Simulation summary

tetragonal YSc4N5(001) (I4/m), 6.8 Å thick film | r2SCAN | electron affinity 2.9 eV
MnP-type PdSi(001) (Pnma), 9.1 Å thick film | r2SCAN+rVV10+SOC (remark: doubtful: it includes the strain energy of another functional's geometry) | surface energy 2.0 J/m2
rhombohedral Ga2Al2C3(11-20) (R-3m), 6.7 Å thick film | PBE | computed smallest direct gap 1.139 eV
cubic PbZr3O4F6 (Fm-3m) | PBEsol | lattice constant a 10.90 Å | density 6.756 g/cm³ | mean distance to the nearest neighbour 2.179 Å | mean distance from Pb to its 4 nearest neighbours 2.528 Å
trigonal NbMoS2Se2 (P3m1), substitutional antimony on the selenium site (Sb_Se) (next to 3 Mo), 1 out of 8 | PET-OMat-S (machine-learned potential) (remark: doubtful: it includes the strain energy of another functional's geometry) | substitution energy 1.4 eV
orthorhombic MoSiO4(100) (Cmmm), 9.5 Å thick film | PBEsol | density of states within about 0.2 eV of the Fermi level 0.211 states/eV per atom
tetragonal GeSi5(100) (I-4m2), H-terminated 3.9 Å slab | HSE06@PBE | computed band gap 2.9 eV
rhombohedral Al4P2AsSb(11-20) (R3m), 6.0 Å thick film | PBE+D3(BJ) | ionization potential 5.1 eV
trigonal Zn3SSe2(11-20) (P3m1), 8.0 Å thick film | Stillinger-Weber (force field) | surface energy 1.0 J/m2
alpha-Na2MgPb(10-10), 4.5 Å thick film | LDA | surface energy 0.6 J/m2
monoclinic CoNiGeSi(010) (P2_1/m), 6.5 Å thick film | PBE | density of states within about 0.2 eV of the Fermi level 0.661 states/eV per atom
trigonal Rb2PdC2(11-20) (P-3m1), 8.0 Å thick film | r2SCAN | mean distance to the nearest neighbour 2.091 Å | distance between the film's outermost nuclei 5.343 Å | shortest distance between two atoms 1.265 Å
monoclinic Pd2PtCo3O6(100) (C2/m), 4.9 Å thick film | PBEsol | mean distance to the nearest neighbour 1.887 Å | distance between the film's outermost nuclei 3.568 Å | shortest distance between two atoms 1.836 Å
cubic Ba (Im-3m) | PET-MAD-S 1.6 (machine-learned potential) | volume 63 Å³/atom [experiment: volume 63.44 Å³/atom (300 K, diffraction)]
rhombohedral SnSi3C2Ge2 (R3m), substitutional phosphorus on the carbon site (P_C) (next to 4 Si), dopant: P, 25% | PBEsol | lattice constant a 3.696 Å | lattice constant c 36.52 Å | mean distance from the doped site to its 4 nearest neighbours 2.290 Å | change in volume per atom 6.873 %
trigonal GaAlNAs (P3m1), substitutional cadmium on the aluminum site (Cd_Al), ε_biaxial = -1%, strain plane (0001) in the ordered-cell basis, doping level 1/9 | LDA (remark: doubtful) | substitution energy 2.2 eV